tetragonal Nb$_{2}$Si$_{3}$C$_{5}$ [#119], -1.2% equibiaxial strain in (001) / DFT (r2SCAN) / lattice constant a 3.157 Å / lattice constant c 23.48 Å / density 4.685 g/cm³ / mean distance to the nearest neighbour 1.941 Å / shortest distance from C to its first shell of neighbours 1.892 Å / longest distance from C to its first shell of neighbours 2.094 Å
CrB-type NbB, +2.25% equibiaxial strain in (001) / DFT (r2SCAN) / lattice constant a 3.371 Å / lattice constant b 8.940 Å / lattice constant c 3.130 Å / density 7.305 g/cm³ / mean distance to the nearest neighbour 2.146 Å / shortest distance from B to its first shell of neighbours 1.860 Å; vs measured: NbB (Cmcm): a = 3.297, b = 8.722, c = 3.165 Å (on the paper's own axes); unstrained NbB (δ, CrB type, Cmcm): density 7570 kg/m³
rhombohedral Hg$_{2}$Cd$_{2}$MgTe$_{5}$ [#160] / hybrid DFT (HSE06) / lattice constant a 4.632 Å / lattice constant c 56.54 Å / density 6.109 g/cm³ / mean distance to the nearest neighbour 2.828 Å
monoclinic MgSr$_{3}$Ba$_{4}$Ge$_{4}$ [#6], +2.25% equibiaxial strain in (001) / hybrid DFT (HSE06) / lattice constant a 8.708 Å / lattice constant b 5.241 Å / lattice constant c 9.331 Å / density 4.396 g/cm³ / mean distance to the nearest neighbour 3.217 Å / shortest distance from Ge to its first shell of neighbours 2.936 Å
monoclinic Cu$_{5}$Fe$_{3}$ [#10] / DFT-PBEsol (remark: doubtful) / lattice constant a 5.109 Å / lattice constant b 3.479 Å / lattice constant c 5.122 Å / density 8.855 g/cm³ / mean distance to the nearest neighbour 2.473 Å / β of the conventional cell 91.18 °
cubic Co$_{4}$N [#221], P = 4 GPa / DFT (r2SCAN) / lattice constant a 3.688 Å / density 8.268 g/cm³ / mean distance to the nearest neighbour 1.997 Å / shortest distance from N to its first shell of neighbours 1.844 Å / longest distance from N to its first shell of neighbours 1.844 Å / change in volume -1.667 %; vs measured: Co4N (Pm-3m) at ambient pressure: a = 3.738 Å
triclinic C$_{31}$H$_{16}$Br$_{2}$N$_{9}$ [#2] / r2SCAN+D3(BJ) / lattice constant a 7.931 Å / lattice constant b 12.90 Å / lattice constant c 14.27 Å / density 1.622 g/cm³ / mean distance to the nearest neighbour 1.191 Å / shortest distance from H to its first shell of neighbours 1.077 Å; vs measured: a = 8.036, b = 13.04, c = 14.207 Å (single crystal, 293 K, single-crystal X-ray diffraction, on the paper's own axes)
orthorhombic Cd$_{2}$AlAg$_{3}$Ba$_{3}$Ge$_{6}$ [#22] / DFT (r2SCAN) / lattice constant a 6.504 Å / lattice constant b 11.11 Å / lattice constant c 19.52 Å / density 6.703 g/cm³ / mean distance to the nearest neighbour 2.815 Å
hexagonal TaGe$_{2}$ [#180] / DFT (r2SCAN) / lattice constant a 4.971 Å / lattice constant c 6.742 Å / density 11.26 g/cm³ / mean distance to the nearest neighbour 2.659 Å / shortest distance from Ta to another atom 2.674 Å; vs measured: a = 4.938, c = 6.73 Å (diffraction), density 11.392 g/cm³ (CrSi2 type, X-ray density)
monoclinic Hf$_{6}$P$_{3}$Se$_{4}$S$_{2}$ [#12] / r2SCAN+D3(BJ) / lattice constant a 6.351 Å / lattice constant b 11.00 Å / lattice constant c 9.359 Å / density 8.037 g/cm³ / mean distance to the nearest neighbour 2.576 Å / β of the conventional cell 102.7 °
rhombohedral NiCo$_{6}$Fe$_{2}$Y$_{3}$ [#166] / DFT (r2SCAN) / lattice constant a 5.063 Å / lattice constant c 24.04 Å / density 7.379 g/cm³ / mean distance to the nearest neighbour 2.543 Å
monoclinic Zr$_{2}$Cu$_{4}$Te$_{5}$S [#8], +1.5% equibiaxial strain in (001) / hybrid DFT (HSE06) / lattice constant a 20.36 Å / lattice constant b 4.118 Å / lattice constant c 7.237 Å / density 6.122 g/cm³ / mean distance to the nearest neighbour 2.556 Å / shortest distance from S to its first shell of neighbours 2.290 Å